Computed values

PET-OMat-S+D3(BJ) (machine-learned potential) gives Al₄TeSe₂S (P3, no. 143) (under biaxial strain of +2% in the (0001) plane) an atomic volume of 25.9 Å³/atom.
PBEsol predicts that HgCd₂MgTe₄ (Cm, no. 8) (uniaxial [001] strain of +1.2%) has a length of lattice vector a of 15.13 Å, a cell parameter along the b axis of 4.563 Å, a unit-cell edge length c of 8.000 Å, a density of 5.861 g/cm³, an average nearest-neighbour interatomic distance of 2.798 Å and a shortest Te–neighbor distance in the first coordination shell of 2.786 Å.
rev-vdW-DF2 gives Ge₄SSe₂Te (Pm, no. 6) (under biaxial strain of +2% in the (001) plane) a harmonic average of the effective mass of holes over crystal directions of 0.487 m_0, an E(ε) − E(0) of 4.725 meV per atom and an average in-plane stress (tensile positive) of 1.543 GPa.
PET-MAD-S 1.6 (machine-learned potential) gives cinnabar HgTe (P3121) an atomic volume of 33.3 Å³/atom. In the lab, HgTe (F-43m) shows a volume of 33.70 Å³/atom (diffraction).
PBE gives BiCuF₄ (R3̄m, no. 166) an E_f of -1.78 eV per atom.
PBE predicts that Pb₃SnSe₄ (Cmmm, no. 65) (under biaxial strain of +1.5% in the (001) plane) has an atomic volume of 29.9 Å³/atom.
PBEsol gives a sheet of As₂Te₃ a softest optical mode frequency at q = 0 (negative if unstable) of 37.27 cm⁻¹.
PBE predicts that Ru5Pt3 (Pmm2) (-2% uniaxial strain along [100]) has a density of states N(E) averaged over approximately EF ± 0.2 eV of 1.206 states/eV per atom, an E(ε) − E(0) of 6.982 meV per atom and a uniaxial stress (+ tensile, − compressive) of -7.987 GPa.
PBEsol predicts that a sheet of WHfSTe3 has a density of states N(E) averaged over approximately EF ± 0.2 eV of 0.471 states/eV per atom and a mean 2D Young's modulus of 59.95 N/m.
PBEsol+U gives CuVBr₂F (P2/m, no. 10) (under 10 GPa) a largest local spin magnetic moment μ_spin of 2.655 Bohr magnetons.
LAK predicts that Al₂RbCsCl₆ (F4̄3m, no. 216) (remark: doubtful: it includes the strain energy of another functional's geometry) has an E_f of -1.76 eV per atom.
PET-OMat-S (machine-learned potential) predicts that Ag3SbTe4 (Pm-3m) has an E_f of 0.06 eV per atom.
PBEsol gives InGa2P2Sb (I-4m2) an atomic volume of 24.5 Å³/atom.
PBE predicts that Sr₂NH (R3̄m, no. 166) has a density of 3.926 g/cm³, an average nearest-neighbour interatomic distance of 2.662 Å, a length of lattice vector a of 3.825 Å, a unit-cell edge length c of 19.05 Å and an average of the 6 shortest interatomic distances from the H site of 2.853 Å.
PET-OMat-S (machine-learned potential) gives Pb2Si3C3Sn2 (R3m) (at 4 GPa) an atomic volume of 17.7 Å³/atom.
r²SCAN predicts that VCu₆TlO₈ (Imm2, no. 44) has a magnetic moment per atom of 0.23 μB/atom.